Simulation summary

Calculations on hexagonal intermetallic Mg2RuIn (P63/mmc) with DFT (PBEsol) yield a density of states within about 0.2 eV of the Fermi level of 0.535 states/eV per atom, a shear modulus (Hill average) of 31.12 GPa, a Young's modulus (Hill average) of 83.28 GPa, an elastic constant C11 of 150.3 GPa, an elastic constant C12 of 104.6 GPa and an elastic constant C13 of 34.33 GPa.

With DFT (PBEsol), we obtain for ZnGeAsSb (Cc) (remark: without LO-TO splitting) a top optical phonon of 254 cm-1.

With HSE06 hybrid DFT, we obtain for orthorhombic ordered Ga0.75Al0.25P0.75Sb0.25 (Amm2) a lowest optical phonon at the zone centre (negative if imaginary) of 58.30 cm⁻¹.

With HISS, we obtain for trigonal cesium yttrium mercury bromide (CsYHgBr6) (P312) a calculated smallest direct gap of 3.828 eV.

With HSE06 hybrid DFT, we obtain for hexagonal tantalum molybdenum nitride (Ta2MoN3) (P-62c) a lowest optical phonon at the zone centre (negative if imaginary) of 143.6 cm⁻¹.

Calculations on reidite (zirconium silicate) (I41/a) (+2.4% (001) biaxial strain, out-of-plane dimension fixed) with rigid-ion Morse (force field) (remark: without LO-TO splitting) yield a top optical phonon of 857 cm-1. In the lab, unstrained ZrSiO4 (I41/a) shows a highest zone-centre phonon of 887 cm⁻¹ (298 K, Raman).

Calculations on Hf5Mo (Cmmm) with PET-MAD-S 1.6 (machine-learned potential) yield a volume of 21.1 Å³/atom.

With r2SCAN+SOC, we obtain for orthorhombic intermetallic WCu3Al4 (Cmmm) a density of states within about 0.2 eV of the Fermi level of 0.305 states/eV per atom.

With B3PW91, we obtain for Li2RaGeSe4 (I-42m) (-1.6% biaxial strain in the (001) plane) a calculated smallest direct gap of 2.846 eV, an energy relative to the unstrained cell of 2.870 meV/atom and a mean in-plane stress, positive in tension of -1.020 GPa.

With r2SCAN meta-GGA, we obtain for trigonal SrBaNI (P-3m1) a mean electron mass of 0.87 m_e.

Calculations on orthorhombic hafnium titanium carbide (HfTi2C) (Cmmm) with MVS yield a calculated band gap of 0.00 eV.

With rev-vdW-DF2, we obtain for tetragonal Au2ZnGeTe4 (I-42m) an energy of formation of -0.11 eV/atom.

With r2SCAN meta-GGA, we obtain for MgZnO2 (R3m) (+3.6% biaxial strain in the (10-10) plane, other dimensions held) a mean distance to the nearest neighbour of 2.009 Å, a shortest distance from O to its first shell of neighbours of 1.997 Å and a longest distance from O to its first shell of neighbours of 2.036 Å.

With DFT (PBEsol), we obtain for Be4CdS5 (I-4m2) a static permittivity of 8.4.

Calculations on orthorhombic intermetallic ScNi4Pb (Cmmm) (constrained to the ScNi4Ga lattice) with HSE06 hybrid DFT yield a calculated band gap of 0.00 eV.

Calculations on Mg2PI (R3m) with DFT (PBEsol) yield a mean electron mass of 0.38 m_e.

Calculations on tetragonal intermetallic TiNbCu (P4/nmm) with HISS+SOC yield a density of states within about 0.2 eV of the Fermi level of 0.711 states/eV per atom.

Calculations on B19 MoIr with PBEsol+DMFT (remark: doubtful: differences from other cells or methods may come from unequal k-meshes, smearings or other settings) yield a mass enhancement of the quasiparticles of 1.071.

With DFT (PBEsol), we obtain for MoNi3 (P63/mmc) (remark: without LO-TO splitting) a top optical phonon of 275 cm-1.

Calculations on tetragonal barium silver gallium germanide (BaAgGaGe2) (I-4m2) with optPBE-vdW yield an energy of formation of -0.38 eV/atom.

With HSE06 hybrid DFT, we obtain for layered perovskite rubidium tetrafluoromanganate(II) (remark: not the ground state) a density of 3.955 g/cm³, a mean distance to the nearest neighbour of 2.318 Å, a lattice constant a of 4.264 Å, a lattice constant c of 13.94 Å and a mean distance from the Mn site to its 6 nearest neighbours of 2.126 Å. In experiments on it, the density is 3.95 g/cm³ (K2NiF4 type, 293 K, pycnometry) and a = 4.23 Å (K2NiF4 type, single crystal, 300 K, X-ray diffraction).

With HSE06 hybrid DFT, we obtain for orthorhombic intermetallic La2Zn3InAl4 (Amm2) a density of states within about 0.2 eV of the Fermi level of 0.215 states/eV per atom.

With HSE06 hybrid DFT, we obtain for monoclinic BaCuBSe3 (C2/m) a calculated smallest direct gap of 1.817 eV.

With HISS, we obtain for hexagonal zirconium titanium cobalt selenide (Zr3Ti3CoSe2) (P-62m) a density of states within about 0.2 eV of the Fermi level of 0.402 states/eV per atom.